δ′-niobium nitride (P63/mmc) by DFT (LDA) => average volume per atom 10.5 Å^3/atom; vs measured: volume = 10.55 Å³/atom (diffraction)
CrMnPt2Cd2 (R3m) by PET-OMat-S (machine-learned potential) (remark: not the ground state) => average volume per atom 21.3 Å^3/atom
CaBe2CS (P3m1), +3.6% (0001) biaxial strain by PBEsol+D3(BJ) => average volume per atom 12.9 Å^3/atom
Ba3HfNb2O9 (P4/mmm) by SevenNet-l3i5 (machine-learned potential) => average volume per atom 14.5 Å^3/atom
PbSi4CGe4 (R3m) by DFT (PBEsol) => average volume per atom 20.5 Å^3/atom
ordered Ga0.5Al0.5As (P3m1) by GFN1-xTB (tight binding) => average volume per atom 22.8 Å^3/atom
Gd2YO2 (I4/mmm) by DFT (PBEsol) => average volume per atom 24.6 Å^3/atom
MoRu (R-3m) by DFT (PBEsol) => average volume per atom 14.4 Å^3/atom
ZnN4H8Br2 (C2/m) by DFT (r2SCAN) => average volume per atom 10.3 Å^3/atom
MgCuO2 (Cm) by SevenNet-l3i5 (machine-learned potential) => average volume per atom 11.9 Å^3/atom
VCoSi (Pnma) by DFT (PBE) => average volume per atom 12.1 Å^3/atom; vs measured: volume = 12.23 Å³/atom (293 K, diffraction)
L12 TiNi3 (Pm-3m) by EAM (force field) => average volume per atom 12.2 Å^3/atom; vs measured: TiNi3 (P63/mmc): volume = 11.67 Å³/atom (diffraction)
HfTaN (Pm) by DFT (PBEsol) => average volume per atom 13.9 Å^3/atom
MnFeNi6 (P4/mmm), +0.5% biaxial strain in the (001) plane by PET-OMat-S (machine-learned potential) => average volume per atom 11.2 Å^3/atom
Pt2NiCu9 (P4/mmm), -3% biaxial strain in the (110) plane by DFT (LDA) => average volume per atom 11.3 Å^3/atom
AuO2 (Fmmm), -3% biaxial strain in the (001) plane by rev-vdW-DF2 => average volume per atom 16.0 Å^3/atom
ordered Ga0.5Al0.5P (P-4m2), ε_[100] = +1.5%, uniaxial by DFT (PBE) => average volume per atom 21.1 Å^3/atom
zinc-blende hafnium carbide by DFT (r2SCAN) => average volume per atom 15.9 Å^3/atom
Fe5Pd (P-3m1) by MACE-MPA-0 (machine-learned potential) (remark: not the ground state) => average volume per atom 12.6 Å^3/atom
ordered Si2.5Ge0.5Sb4 (Pm) by PET-OMat-S (machine-learned potential) => average volume per atom 33.1 Å^3/atom
ordered Hf0.5Ti0.5O2 (P-421m), ε_[100] = -1%, uniaxial by rev-vdW-DF2 => average volume per atom 11.4 Å^3/atom
WMo2 (Fmmm), -1% uniaxial strain along [010] by MACE-MPA-0 (machine-learned potential) => average volume per atom 15.8 Å^3/atom
In3GaN4 (C2/m), -0.8% biaxial strain in the (001) plane by DFT (PBEsol) => average volume per atom 11.7 Å^3/atom
beta-tellurium trioxide by PET-OMat-S (machine-learned potential) => average volume per atom 12.2 Å^3/atom; vs measured: volume = 11.35 Å³/atom (diffraction)